{"formula": "tin dibromide", "sg": "P-3m1", "xc": "r2SCAN+rVV10", "mean atomic volume [Å³ per atom]": 33.8}
{"formula": "La2Hf2O5Se2", "sg": "I4/mmm", "case": "-1.5% biaxial strain in the (001) plane", "xc": "r²SCAN", "mean atomic volume [Å³ per atom]": 18.2}
{"formula": "W2CoIr", "sg": "Pmma", "case": "-2.25% biaxial strain in the (010) plane", "xc": "PET-MAD-S 1.6 (machine-learned potential)", "mean atomic volume [Å³ per atom]": 13.5}
{"formula": "Zr2MnIr2RhAl2", "sg": "P-4m2", "xc": "GGA-PBEsol", "mean atomic volume [Å³ per atom]": 15.0}
{"formula": "C22H12N2O2S", "sg": "P-1", "case": "at 2 GPa", "xc": "PET-OMat-S+D3(BJ) (machine-learned potential)", "mean atomic volume [Å³ per atom]": 8.7, "lab value": "C22H12N2O2S (P-1) at ambient pressure: volume 10.21 Å³/atom (173 K, diffraction)"}
{"formula": "Zn6S3Se2Te", "sg": "R3m", "xc": "GGA-PBEsol", "mean atomic volume [Å³ per atom]": 21.7}
{"formula": "Ti2Bi", "sg": "I4/mmm", "xc": "GGA-PBEsol", "mean atomic volume [Å³ per atom]": 19.7}
{"formula": "Mg4Ge3Se5Te2", "sg": "R3m", "xc": "GGA-PBEsol", "mean atomic volume [Å³ per atom]": 22.4}
{"formula": "PdSiTe", "sg": "Pca21", "case": "+3% biaxial strain in the (100) plane", "xc": "GGA-PBEsol", "mean atomic volume [Å³ per atom]": 20.4}
{"formula": "Nb4GaC2", "sg": "R-3m", "case": "+1% uniaxial strain along [11-20]", "xc": "r²SCAN", "mean atomic volume [Å³ per atom]": 14.4}
{"formula": "eitelite Na2MgC2O6", "xc": "MACE-MPA-0 (machine-learned potential)", "mean atomic volume [Å³ per atom]": 11.0, "lab value": "volume 10.54 Å³/atom (diffraction)"}
{"formula": "Ni2GeSi", "sg": "Pmc2_1", "xc": "PET-OMat-S (machine-learned potential)", "mean atomic volume [Å³ per atom]": 12.9}
{"formula": "Cs4Ag2PAs", "sg": "Amm2", "case": "+1.6% biaxial strain in the (100) plane", "xc": "HSE", "mean atomic volume [Å³ per atom]": 37.3}
{"formula": "LaNiPtSn2", "sg": "P4/nmm", "xc": "TM", "mean atomic volume [Å³ per atom]": 20.8}
{"formula": "C6H12N2PdS4", "sg": "P-1", "xc": "r2SCAN+D3(BJ)", "mean atomic volume [Å³ per atom]": 10.9}
{"formula": "Zr6CuSn", "sg": "Pm-3", "xc": "GGA-PBEsol", "mean atomic volume [Å³ per atom]": 20.3}
{"formula": "Ir8Ni3", "sg": "C2/m", "case": "+1.5% uniaxial strain along [001]", "xc": "r²SCAN", "mean atomic volume [Å³ per atom]": 13.4}
{"formula": "Nb3TiGe2Sn2", "sg": "P3m1", "xc": "r²SCAN", "mean atomic volume [Å³ per atom]": 19.7}
{"formula": "Bi4Sb2Se9", "sg": "Cm", "xc": "r2SCAN+D3(BJ)", "mean atomic volume [Å³ per atom]": 28.4}
{"formula": "AuCuFe2O4", "sg": "P-6m2", "case": "+2.4% biaxial strain in the (0001) plane", "xc": "r²SCAN", "mean atomic volume [Å³ per atom]": 12.3}
{"formula": "orthorhombic MnCoSi", "sg": "Pnma", "xc": "PET-OMat-S (machine-learned potential)", "mean atomic volume [Å³ per atom]": 11.9, "lab value": "volume 12.34 Å³/atom (diffraction)"}
{"formula": "K3SiTe3", "sg": "C2/m", "xc": "SevenNet-0 (machine-learned potential)", "mean atomic volume [Å³ per atom]": 39.1, "lab value": "volume 37.13 Å³/atom (diffraction)"}
{"formula": "calcium titanium trioxide", "sg": "Amm2", "xc": "PET-OMat-S (machine-learned potential)", "mean atomic volume [Å³ per atom]": 12.0, "lab value": "CaTiO3 (Pnma): volume 11.17 Å³/atom (diffraction)"}
{"formula": "Ti6Co5Ni", "sg": "Immm", "xc": "MACE-MPA-0 (machine-learned potential)", "mean atomic volume [Å³ per atom]": 13.3}
{"formula": "C4H12Si", "sg": "Pnma", "case": "at 6 GPa", "xc": "SevenNet-l3i5+D3(BJ) (machine-learned potential)", "mean atomic volume [Å³ per atom]": 6.6}
{"formula": "SnGe12Si", "sg": "R3m", "case": "at 2 GPa", "xc": "r²SCAN", "mean atomic volume [Å³ per atom]": 22.9}
{"formula": "Pd2Cu3In2", "sg": "C2/m", "xc": "MACE-MPA-0 (machine-learned potential)", "mean atomic volume [Å³ per atom]": 15.6}
{"formula": "Ta2TiWCo8", "sg": "P-4m2", "case": "at 2 GPa", "xc": "GGA-PBEsol", "mean atomic volume [Å³ per atom]": 11.8}
{"formula": "Sr3SnTe4", "sg": "Pmm2", "case": "+1% uniaxial strain along [001]", "xc": "HSE", "mean atomic volume [Å³ per atom]": 36.8}
{"formula": "Al7PSb6", "sg": "I-4m2", "case": "+1% uniaxial strain along [100]", "xc": "GGA-PBEsol", "mean atomic volume [Å³ per atom]": 28.0}
{"formula": "ScIr2Al", "sg": "Fm-3m", "xc": "GGA-PBEsol", "mean atomic volume [Å³ per atom]": 14.7}
{"formula": "Pb5CdSeTe5", "sg": "P3m1", "xc": "PET-OMAD-S (machine-learned potential)", "mean atomic volume [Å³ per atom]": 31.4}